DFT results

crystal	symmetry	case	measured	method	result
monoclinic MoSeS (molybdenum sulfoselenide)	C2/m	two-dimensional crystal, 2-layer slab	-	LDA	IP 5.24 eV
orthorhombic MgSiO₃ (magnesium metasilicate)	Ibam	-	MgSiO3 (Pbca): volume = 10.42 Å³/atom (diffraction)	r2SCAN+D3(BJ)-ATM	volume 13.9 A^3/atom
monoclinic Ge₂CSi₃N₈	Pm	-	-	PBEsol	electron effective mass m* 0.52 m_e
tetragonal Al₂SbAs	P4̄m2	-	-	LAK	highest zone-center phonon frequency of the computed cell 377.5 1/cm; enthalpy of mixing ΔH_mix from the F4̄3m end members AlAs and AlSb 45.30 meV per atom